Simulation summary

When SrPdTeO₆ (space group P312, No. 149) is calculated with a fit to the RPA's screening (on r2SCAN's bands), the inverse range of the screening is 1.35 Å⁻¹.
When Mg₂InSbN₄ (space group Pmn2₁, No. 31) is calculated with DFT (r2SCAN), the volume is 13.9 Å³/atom.
When tetragonal perovskite PbTiO₃ is calculated with Boltzmann equation in r2SCAN+U, the share of the lattice thermal conductivity that is tunnelling between modes at 300 K by the Boltzmann equation in r2SCAN+U is 6.24 %, the ratio of the best direction's lattice thermal conductivity to the worst's at 300 K by the Boltzmann equation in r2SCAN+U is 1.77, the lattice thermal conductivity in its worst direction at 300 K by the Boltzmann equation in r2SCAN+U is 3.78 W/(m K), the mean width of the phonons, as a share of their frequency, at 300 K by the Boltzmann equation in r2SCAN+U is 3.42 % and the mean lattice thermal conductivity at 300 K by the Boltzmann equation in r2SCAN+U is 5.71 W/(m K). Measurements on PbTiO3 (P4mm) find a thermal conductivity of 2 W/(m K) (single crystal).
When matlockite-type NdOCl (wavelength: 160, thickness: 2000, diameter: 50, bias: 3, gap: HSE06, bands: semilocal) is calculated with AMSET (on r2SCAN's bands), the mobility of electrons in the photodiode is 26.3 cm²/(V s) and the mobility of holes in the photodiode is 1.9 cm²/(V s).
When a (101̄1)-oriented surface of YGaTeO₆ (space group P3̄1c, No. 163) is calculated with DFT (r2SCAN) (remark: may be polar), the surface energy is 1.44 J/m2.
When SrCa2O3 (space group P-3m1) is calculated with DFT (r2SCAN), the shear modulus is 72 GPa and the Young's modulus is 176 GPa.
When antifluorite Na₂O is calculated with r2SCAN+U, the formation energy is -1.41 eV/atom. In experiments on it, the formation enthalpy is -99 kcal/mol (298 K).
When CdInON (space group Pca2₁, No. 29) is calculated with DFT (r2SCAN), the electron-phonon coupling λ with 0.05 electrons per atom in r2SCAN is 0.113, the logarithmic mean energy of the phonons that couple with 0.05 electrons per atom in r2SCAN is 27.2 meV, the superconducting temperature by anisotropic theory with 0.05 electrons per atom in r2SCAN is 0.0 K and the superconducting temperature with 0.05 electrons per atom in r2SCAN is 0.0 K.
We ran hybrid DFT (HSE06) on BaCd₂P₂ (space group P3̄m1, No. 164) and found that its calculated band gap is 1.49 eV. When it is measured, the band gap is 1.46 eV (powder, photoluminescence).
We ran hybrid DFT (HSE06) on CuMnInSe3 (space group P-4) and found that its calculated least direct gap is 1.42 eV and its calculated band gap with spin-orbit coupling is 1.39 eV.
When Ag₂ZnSiTe₃S (space group Cm, No. 8) is calculated with r2SCANh, the formation energy is -0.31 eV/atom.
When Sc₂OSe₂ (space group Pnma, No. 62) is calculated with hybrid DFT (HSE06), the calculated band gap is 2.11 eV.
We ran DFT (r2SCAN) on MgAg5Al2 (space group I4/mmm) and found that its formation energy is -0.08 eV/atom.
We ran r2SCAN+U on LaMoO₃ (space group Pnma, No. 62) (temperature: 300) and found that its share of the heat-carrying phonons' scattering that is by four-phonon collisions at 300 K by the Boltzmann equation in r2SCAN+U is 8.0 % and its free path beyond which half of the heat is carried at 300 K by the Boltzmann equation in r2SCAN+U is 46.5 nm.
When a (321)-oriented surface of DyCu₄Zn₂ (space group I4/mmm, No. 139) is calculated with DFT (r2SCAN), the surface energy is 1.50 J/m2.
We ran r2SCAN, with a core hole on MnRh₂O₄ (space group Fd3̄m, No. 227) and found that its mean O 1s binding energy with a core hole is 529.87 eV and its range of the O 1s binding energies over the sites is 0.00 eV.
We ran DFT (r2SCAN) on SrCu₂GeS₄ (space group P3₂21, No. 154) and found that its lattice thermal conductivity along a at 300 K by the Boltzmann equation in r2SCAN is 1.77 W/(m K), its lattice thermal conductivity along b at 300 K by the Boltzmann equation in r2SCAN is 1.77 W/(m K), its lattice thermal conductivity along c at 300 K by the Boltzmann equation in r2SCAN is 1.66 W/(m K), its free path beyond which half of the heat is carried at 300 K by the Boltzmann equation in r2SCAN is 50.7 nm, its mean lattice thermal conductivity with one isotope of each element at 300 K by the Boltzmann equation in r2SCAN is 1.74 W/(m K) and its share of the heat-carrying phonons' scattering that is by four-phonon collisions at 300 K by the Boltzmann equation in r2SCAN is 8.1 %.
We ran at 0 K, r2SCAN+rVV10 on ZnAlBS4 (space group I-4) and found that its largest clamped Pockels coefficient r is 1.64 pm/V, its largest clamped n³r is 19.4 pm/V and its clamped n³r over the permittivity along the field in the best direction is 2.47 pm/V.
When olivine-type Cd₂GeO₄ is calculated with DFT (r2SCAN), the formation energy is -1.56 eV/atom.
We ran r2SCAN+rVV10 on calcite-type FeBO₃ (space group R3̄c, No. 167) and found that its formation energy is -2.16 eV/atom.
We ran r2SCAN+rVV10 on a (100)-oriented surface of Ca₃Al₂As₄ (space group C2/c, No. 15) and found that its surface energy is 0.81 J/m2.
When Sr₁₄Nb₆O₂₉ (space group P1, No. 1) is calculated with r2SCAN+rVV10, the bulk modulus is 105 GPa.
We ran r2SCAN+U on CoMnV₄O₁₂ (space group C2, No. 5) and found that its bulk modulus is 59 GPa.
When EuGe2-type CaSi₂ is calculated with DFT (r2SCAN), the shear modulus is 39 GPa and the Young's modulus is 97 GPa.